{"compound": "LiO", "space_group": "P42/mmc", "method": "DFT-PBEsol", "V/N [A^3/atom]": 10.4, "expt.": "LiO (P63/mmc): volume 8.47 Å³/atom (diffraction)"}
{"compound": "La2TaNbO8", "space_group": "P2", "system": "on the lattice of Lu2TaNbO8", "method": "DFT (r2SCAN)", "average nearest-neighbour interatomic distance [Å]": 1.949, "La-site bond length averaged over the 8 nearest neighbours [Å]": 2.365}
{"compound": "tetragonal Pb4C3Ge", "space_group": "P-4m2", "system": "(001) in-plane biaxial strain of +1%", "method": "DFT-PBEsol", "density of states within about 0.2 eV of the Fermi energy [states/eV per atom]": 0.175, "average in-plane normal stress (+ tensile, − compressive) [GPa]": 0.956}
{"compound": "hexagonal InTa2C", "space_group": "P63/mmc", "method": "SCAN", "remark": "doubtful: it includes the strain energy of another functional's geometry", "formation energy per atom [eV/atom]": -0.42}
{"compound": "CdCl2", "space_group": "R-3m", "system": "+1.5% biaxial strain in the (0001) plane", "method": "PBE+D3(BJ)", "V/N [A^3/atom]": 25.4, "expt.": "unstrained CdCl2 (R-3m): volume 24.94 Å³/atom (diffraction)"}
{"compound": "trigonal Zn5CdS4Se2", "space_group": "P3m1", "system": "uniaxially strained by +1.6% along [1-100]", "method": "DFT-PBE", "lattice parameter a [Å]": 4.010, "lattice parameter c [Å]": 19.50, "volumetric mass density [g/cc]": 4.485, "average nearest-neighbour interatomic distance [Å]": 2.390, "shortest center-to-vertex distance in the Se coordination polyhedron [Å]": 2.462, "longest Se bond length in the first coordination shell [Å]": 2.666}
{"compound": "hexagonal Cu2Si", "space_group": "P63/mmc", "system": "under 6 GPa pressure", "method": "PET-OMat-S (machine-learned potential)", "V/N [A^3/atom]": 12.0}
{"compound": "InTe", "space_group": "P-6m2", "system": "-0.75% biaxial strain in the (0001) plane", "method": "PET-OMat-S+D3(BJ) (machine-learned potential)", "remark": "without LO-TO splitting", "highest phonon wavenumber at q = 0 (without LO–TO splitting) [cm⁻¹]": 203}
{"compound": "SnSiO4", "space_group": "Imm2", "method": "SevenNet-0+D3(BJ) (machine-learned potential)", "formation energy per atom [eV/atom]": -2.05}
{"compound": "monoclinic ordered NiP0.5As0.5", "space_group": "C2/m", "method": "MACE-MPA-0 (machine-learned potential)", "Hill-averaged shear modulus GH [GPa]": 54.76, "VRH Young's modulus [GPa]": 144.3}
{"compound": "orthorhombic MoW2N3", "space_group": "Imm2", "system": "+2.4% biaxial strain in (001), no Poisson relaxation", "method": "DFT (r2SCAN)", "density of states within about 0.4 eV of the Fermi energy [states/eV per atom]": 0.564, "strain-induced change in total energy [meV atom⁻¹]": 31.63, "average in-plane normal stress (+ tensile, − compressive) [GPa]": 19.72}
{"compound": "Al4Te2SeS", "space_group": "P3m1", "method": "PBE+D3(BJ)", "computed band gap Eg [eV]": 0.90}